Simulation summary

With r2SCAN, we obtain for La3BSb [Pm-3m, no. 221] a bulk modulus B0 of 52 GPa.

With r2SCAN, we obtain for OsAs2Se [Pnnm] a bulk modulus B0 of 120 GPa.

Calculations on CrCoO3 [R3c, no. 161] with r2SCAN yield a bulk modulus B0 of 253 GPa.

With r2SCAN, we obtain for Au3SbS3 [R3c, no. 161] a bulk modulus B0 of 32 GPa.

Calculations on Nb8Na5O16 [P-3m1, no. 164] with r2SCAN yield a bulk modulus B0 of 92 GPa.

With r2SCAN, we obtain for Ti2Si [Immm, no. 71] a bulk modulus B0 of 144 GPa.

Calculations on Os3Ru13Th2La6 [R-3m, no. 166] with r2SCAN yield a bulk modulus B0 of 161 GPa.

Calculations on MgZn2O3 [Cmc21] with r2SCAN+rVV10 yield a bulk modulus B0 of 144 GPa.

Calculations on Ga3Ta2Ti4C4 [P-6m2, no. 187] with r2SCAN yield a bulk modulus B0 of 168 GPa.

With r2SCAN+rVV10, we obtain for NaSnP [P-3m1] a bulk modulus B0 of 37 GPa.

Calculations on Mg16Sr31Sb32 [Cm, no. 8] with r2SCAN yield a bulk modulus B0 of 32 GPa.

With r2SCAN, we obtain for Fe2ZrScGeSi [Pmma, no. 51] a bulk modulus B0 of 126 GPa.

Calculations on Rh7AsP3 [I4/mmm, no. 139] with PBEsol yield a bulk modulus B0 of 185 GPa.

Calculations on RuB2 [Pmmn, no. 59] with r2SCAN yield a bulk modulus B0 of 297 GPa. Experiment gives it a bulk modulus of 281 GPa (X-ray diffraction under pressure).

Calculations on AlGa11O18 [Cm, no. 8] with r2SCAN+rVV10 yield a bulk modulus B0 of 188 GPa.

With vdW-DF-cx, we obtain for Ba2As [R-3m, no. 166] a bulk modulus B0 of 13 GPa.